DFT results

We ran DFT (r2SCAN) on Hf2 S7 Se1 Zr2 (P3m1) (uniaxial [0001] strain of +2%, laterally clamped) and found that its me* is 0.68 m0.
We ran DFT (PBEsol) on Ga2 In1 N5 Sc2 (C2/m) and found that its mean atomic volume is 10.8 A^3/atom.
We ran PET-MAD-S 1.6 (machine-learned potential) on MgZrIn (P4/nmm) and found that its enthalpy of formation is -0.19 eV per atom.
We ran MGGAC on ErZn5 (P6/mmm) and found that its magnetic moment per atom is 0.50 μB/atom.
When N2 O8 Sr2 Zn1 (C2/m) is calculated with optPBE-vdW (remark: doubtful: it includes the strain energy of another functional's geometry), the enthalpy of formation is -1.35 eV per atom.
We ran PET-OMat-S (machine-learned potential) on P2 Pt1 U1 (P4/nmm) and found that its mean atomic volume is 17.0 A^3/atom.
We ran MEAM (force field) on MnFe2Ni (P4/mmm) (+0.8% biaxial strain in the (001) plane) and found that its mean atomic volume is 11.8 A^3/atom.
When Co1 N5 Zr4 (I4/m) (ferromagnetic) is calculated with hybrid DFT (HSE06), the magnetic moment per atom is 0.23 μB/atom.
When Co1 V2 (I4/mcm) is calculated with PET-OMat-S (machine-learned potential), the polycrystalline shear modulus in the Voigt-Reuss-Hill approximation is 65.99 GPa, the Young's modulus (Voigt–Reuss–Hill average) is 178.6 GPa, the single-crystal elastic constant C11 is 275.6 GPa, the single-crystal elastic constant C12 is 183.1 GPa, the single-crystal elastic constant C13 is 135.7 GPa and the single-crystal elastic constant C33 is 368.5 GPa.
We ran DFT (r2SCAN) on Cd1 S3 Zn2 (Cmc21) and found that its enthalpy of formation is -0.92 eV per atom.
When TeI (P-1) is calculated with PET-OMAD-S+D3(BJ) (machine-learned potential), the mean atomic volume is 33.3 A^3/atom. In the lab, TeI (C2/m) shows a volume of 37.97 Å³/atom (diffraction).
When As1 Sb2 Te1 (C2/m) (P2/m chemical order, 50% hetero-pairs) is calculated with DFT (r2SCAN) (remark: doubtful: a label or description may not fit the structure that was computed), the mean density of states in a window of roughly ±0.4 eV centred on EF is 0.560 states/eV per atom and the configurational energy (R-3m ordering taken as zero) is 1.049 meV atom⁻¹.
When Co1 Ga1 Ge1 Sc2 (C2/m) (-1.5% strain applied along the [100] axis) is calculated with DFT (r2SCAN), the maximum first-shell bond length around cobalt is 2.524 angstrom and the ⟨ε⊥⟩ is 0.440 %.
When Tl2MnSiTe4 (I-42m) is calculated with hybrid DFT (HSE06), the orientationally averaged effective hole mass (harmonic average) is 0.544 m0 and the max. atomic spin moment ms is 4.628 Bohr magnetons.
We ran BLYP on Al4Ru5 (I4/mmm) (remark: doubtful) and found that its mean density of states in a window of roughly ±0.2 eV centred on EF is 0.731 states/eV per atom.
We ran DFT (r2SCAN) on Cu1 Mn4 Ti5 (P4/mmm) and found that its mean atomic volume is 13.3 A^3/atom.
We ran DFT (r2SCAN) on Hg1 Mg2 Se4 Zn1 (Cm) (-2% strain applied along the [100] axis) and found that its strain energy is 2.240 meV atom⁻¹ and its tension-positive uniaxial stress is -1.330 GPa.
When Au4 Co1 Ru4 (I4/mmm) (ε_biax = -2.4% in the (100) plane) is calculated with HISS, the calculated band gap is 0.00 eV.
We ran hybrid DFT (HSE06) on AgInGa5 (P4/mmm) (+1.2% biaxial strain in the (110) plane) (remark: doubtful) and found that its strain energy is -0.158 meV atom⁻¹.
When Sn7Si (P-4m2) is calculated with hybrid DFT (HSE06), the calculated band gap is 0.00 eV.
When Pd6SiC2 (P-6) is calculated with PET-MAD-S 1.6 (machine-learned potential), the single-crystal elastic constant C11 is 141.2 GPa, the single-crystal elastic constant C12 is 146.2 GPa, the single-crystal elastic constant C13 is 118.9 GPa, the single-crystal elastic constant C33 is 282.6 GPa and the single-crystal elastic constant C44 is 29.17 GPa.
We ran DFT (PBEsol) on Au1 Cu4 U1 (F-43m) (+0.8% strain applied along the [001] axis) (remark: not the ground state; doubtful) and found that its spin polarization near the Fermi level is 79.97 %.
We ran BLYP on β-lithium nitride (+1.5% shear, axes [11-20] and [1-100]) and found that its me* is 0.39 m0.
When Be3 Ge4 Mg1 P8 (C2) (ε_biax = -2.25% in the (001) plane) is calculated with DFT (PBEsol), the calculated direct gap Eg,dir is 0.607 eV.